First-principles data

compound  symmetry  system  lab value  method  remark  result
Sr2HfRuO6  P4/mmm  -  -  r2SCAN+rVV10  -  total magnetic moment per atom 0.20 Bohr magnetons per atom
PbZrO3  I4/m  -  -  HSE06@PBE  -  theoretical lowest direct bandgap 3.527 eV
h-BN  -  -0.8% [1-100] uniaxial strain  -  non-SCC DFTB+LJ (tight binding)  -  electron band mass 0.57 m0
Zr3Ag  Pm-3m  biaxially strained by -1.5% in the (001) plane, cell otherwise fixed  -  PBEsol  -  theoretical E_gap 0.00 eV
L11 NiCu  R-3m  -  -  PBE  -  volume 11.3 Å3/atom
sanmartinite (ZnWO4)  -  +1.5% [100] uniaxial strain  -  PBEsol  -  theoretical lowest direct bandgap 2.870 eV
Nb2CN  Pmmn  -2% [001] uniaxial strain  -  PW91  -  near-Fermi-level density of states (DOS, window half-width ≈ 0.2 eV) 0.413 states/eV per atom
Ti3Co2NiSi3  Amm2  -  -  optB88-vdW  -  near-Fermi-level density of states (DOS, window half-width ≈ 0.2 eV) 0.811 states/eV per atom
BaMg2Bi2  P-3m1  lattice parameters set to BaMg2Sb2 values  -  MACE-MPA-0 (machine-learned potential)  -  bulk modulus 46 GPa
Zr3WRu2Si3  Amm2  +1.5% biaxial strain in the (001) plane  -  PBE  -  a-axis lattice constant 3.588 Å; unit-cell parameter b 12.06 Å; length of lattice vector c 6.893 Å; density ρ 8.280 g/cm3; mean distance to the closest neighbouring atom 2.606 Å; minimum first-shell coordination distance d_min of Ru 2.467 Å
vacancy-ordered double perovskite Cs2TeCl6  -  -  highest zone-centre phonon 289 cm⁻¹ (single crystal, Raman)  r2SCAN  without LO-TO splitting  highest-frequency Γ mode without LO–TO splitting 282 cm⁻¹
layered LiNiO2  R-3m  -1.6% biaxial strain in the (0001) plane  -  PBEsol  -  total magnetic moment per atom 0.25 Bohr magnetons per atom
CdGeCO  P3m1  -  -  MACE-MPA-0 (machine-learned potential)  without LO-TO splitting  highest-frequency Γ mode without LO–TO splitting 744 cm⁻¹
MoN  P63/mmc  -  -  r2SCAN  -  near-Fermi-level density of states (DOS, window half-width ≈ 0.2 eV) 0.355 states/eV per atom; energy per atom referenced to the WC-type structure -93.36 meV atom⁻¹
W3MoS5Se3  P3m1  -  -  rev-vdW-DF2  -  density ρ 7.647 g/cm3; mean distance to the closest neighbouring atom 2.459 Å; a-axis lattice constant 3.217 Å; length of lattice vector c 25.31 Å; average distance from the Mo site to its 6 nearest neighbors 2.472 Å
In2PAs  R3m  under biaxial strain of +1.5% in the (0001) plane  -  PET-OMat-S (machine-learned potential)  -  volume 28.7 Å3/atom